Calculated properties

ZrNiGe2 (100) (space group Pmn21) (film thickness 5.9 Å) was studied in LDA, where its calculated electronic band gap equals 0.00 eV.

Within PBE0@PBE, ordered CdSe0.5Te0.5 (100) (space group Pmn21) (film thickness 6.7 Å) is found to have a conduction band minimum below the vacuum level of 3.35 eV.

Within LDA, AgPt (space group P4/mmm) (remark: doubtful) is found to have a density of states N(E) averaged over approximately EF ± 0.4 eV of 0.656 states/eV per atom.

Within LDA, PdNi (space group C2/m) is found to have a density of states N(E) averaged over approximately EF ± 0.2 eV of 1.605 states/eV per atom, an avg. Fermi velocity vF of 2.297 10⁵ m/s, a spin polarisation in the vicinity of the Fermi level of -76.10 % and a maximum local spin moment of 0.773 μB.

Within PBEsol, I_Se in CdHgSSe (space group P3m1) (1 in every 9 substituted) is found to have a unit-cell parameter a of 4.270 Å, a c lattice constant of 6.951 Å, a mean distance between the dopant and its 4 nearest neighbours of 2.998 Å and a per-atom volume change ΔV/V0 of 2.188 %.

Within PBEsol, CoNi3Si2 (space group P21/m) is found to have a volume of 10.5 Å^3/atom.

InAlO3 (space group R-3c) was studied in PBE, where its elastic stiffness c44 equals 45.18 GPa, its highest zone-center phonon frequency of the computed cell equals 797.1 1/cm, its polycrystalline Poisson's ratio ν (Hill average) equals 0.326, its polycrystalline P-wave velocity equals 6.412 km s⁻¹, its transverse elastic wave velocity in the polycrystal equals 3.261 km s⁻¹ and its Debye temperature from elastic wave velocities equals 470.7 K.

Within PBE, SrHBr (space group P4/nmm) is found to have a volume of 22.3 Å^3/atom. When SrHBr (P4/nmm) is measured, the volume is 21.99 Å³/atom (diffraction).

Hf2TiS6 (space group C2/m) was studied in r²SCAN (remark: doubtful: it includes the strain energy of another functional's geometry), where its heat of formation equals -1.71 eV per atom.

Within PBE, ordered In0.75Al0.25Te (space group Cmcm) is found to have a volume of 33.3 Å^3/atom.

Within LDA, TiSiGe (100) (space group C2/m) (film thickness 6.9 Å) is found to have an electron work function of 4.36 eV.

rock-salt InP (space group Fm-3m) was studied in PBEsol, where its volume equals 20.3 Å^3/atom. In the lab, InP (F-43m) shows a volume of 25.03 Å³/atom (diffraction).

Within PBEsol, LiAgH2F4 (space group P2/m) is found to have a density of 3.818 g/cm3, a mean NN distance of 1.406 Å, an average distance d_avg from Ag to the 6 nearest atoms of 2.432 Å and an average distance d_avg from Li to the 6 nearest atoms of 2.052 Å.

A 2D sheet of CdCl2 (space group R-3m) (1-layer) was studied in PBEsol+D3(BJ), where its cleavage energy equals 0.28 J/m^2.

Within MACE-MPA-0+D3(BJ) (machine-learned potential), Hg4ZnTe5 (space group I-4m2) is found to have a volume of 33.9 Å^3/atom.

Within r2SCAN+D3(BJ), neutral Va_S (site 2 of 3) in Hf2Sn2S3Se5 (space group Pm) (24-atom simulation cell, with respect to the elemental phases) (remark: doubtful) is found to have a ΔEf of 2.09 eV.

Within PBEsol, ZrV2N3 (space group P-3m1) is found to have a volume of 9.5 Å^3/atom.

Within optB88-vdW, a 2D sheet of SnSSe (space group P3m1) (5 layers thick) (remark: doubtful) is found to have a conduction band minimum below the vacuum level of 5.87 eV.

Hf4CN3 (010) (space group C2/m) (film thickness 8.1 Å) was studied in r²SCAN, where its electron work function equals 3.37 eV.

Within PBE, Al substituting for Si (site 2 of 2) in 4H-SiC (space group P63mc) (1 in 16) (remark: doubtful: it includes the strain energy of another functional's geometry) is found to have a substitution energy of 1.65 eV.

Within SevenNet-l3i5+D3(BJ) (machine-learned potential), 2H ε-GaSe is found to have a volume of 24.5 Å^3/atom. In the lab, GaSe (P-6m2) shows a volume of 24.14 Å³/atom (diffraction).

Within LDA, Cd_Fe in Sr3Fe2O5Br2 (space group I4/mmm) (1 in every 4 substituted) (remark: not the ground state; doubtful) is found to have a density of states N(E) averaged over approximately EF ± 0.4 eV of 0.263 states/eV per atom and a spin polarisation in the vicinity of the Fermi level of -28.49 %.

Within PBEsol, Y2ScInF12 (space group I-42m) is found to have a volume of 18.7 Å^3/atom.

Within optB86b-vdW, a neutral H interstitial in FeB-type TiSi (space group Pnma) (32-atom cell) is found to have a density of states N(E) averaged over approximately EF ± 0.4 eV of 0.416 states/eV per atom.